DFT results

We ran r2SCAN meta-GGA on copper zirconium telluride (CuZr<sub>3</sub>Te<sub>6</sub>) in P2<sub>1</sub>/m and found that its calculated bandgap energy is 0.00 eV. Measurements on MoAlB (Cmcm) find a band gap of 0 eV (a metal, no gap). We ran r2SCAN meta-GGA on MoAlB MAB phase in Cmcm and found that its calculated bandgap energy is 0.00 eV. We ran r2SCAN meta-GGA on Li2ZnGeO4 in Pmn21 and found that its calculated bandgap energy is 3.83 eV. When intermetallic Os<sub>2</sub>PtBe in P3m1 (NM calculation) is calculated with r2SCAN meta-GGA, the calculated bandgap energy is 0.00 eV. We ran HSE06 hybrid DFT on PtPd<sub>2</sub>Se<sub>2</sub>Br<sub>2</sub> in Immm and found that its calculated bandgap energy is 1.15 eV. We ran r2SCAN meta-GGA on intermetallic Li<sub>3</sub>MgAu<sub>2</sub>In<sub>2</sub> in P-4m2 and found that its calculated bandgap energy is 0.00 eV. We ran HSE06 hybrid DFT on TaK<sub>2</sub>SbO<sub>6</sub> in Fm-3m and found that its calculated bandgap energy is 4.44 eV. We ran r²SCAN+rVV10 on disodium sulfide in P6<sub>3</sub>/mmc and found that its calculated bandgap energy is 2.47 eV. We ran r²SCAN+rVV10 on AgGeI<sub>3</sub> in P6<sub>3</sub>22 and found that its calculated bandgap energy is 1.56 eV. We ran G0W0 with spin-orbit coupling on calcium bromide chloride in Pca2<sub>1</sub> and found that its calculated bandgap energy is 7.64 eV. We ran DD-RSH-CAM with spin-orbit coupling on lithium calcium copper phosphide (LiCa<sub>2</sub>CuP<sub>2</sub>) in Pnma and found that its calculated bandgap energy is 1.47 eV. When Y<sub>2</sub>Se<sub>2</sub>S in Immm is calculated with HSE06 hybrid DFT, the calculated bandgap energy is 1.85 eV.